## KPtPS4 (No. 140)
r2SCAN+rVV10 results
mean atomic volume: 26.4 Å3/atom

## Tm5Ru2 (No. 15)
DFT-r2SCAN results
mean atomic volume: 24.2 Å3/atom

## Sr2MgReO6 (C2/m)
DFT-r2SCAN results
mean atomic volume: 12.2 Å3/atom
measured: Sr2MgReO6 (I4/mmm): volume 12.30 Å³/atom (diffraction)

## Sc2Zr3C4 (No. 12)
DFT-r2SCAN results
mean atomic volume: 14.6 Å3/atom

## TiV2Au (No. 40)
DFT-r2SCAN results
mean atomic volume: 15.2 Å3/atom

## Rb2GeOSe2 (No. 12)
r2SCAN+rVV10 results
mean atomic volume: 29.9 Å3/atom

## Sc2SeI2 (No. 166)
r2SCAN+rVV10 results
mean atomic volume: 27.6 Å3/atom

## Mg5NiAg4 (No. 123)
DFT-r2SCAN results
mean atomic volume: 17.2 Å3/atom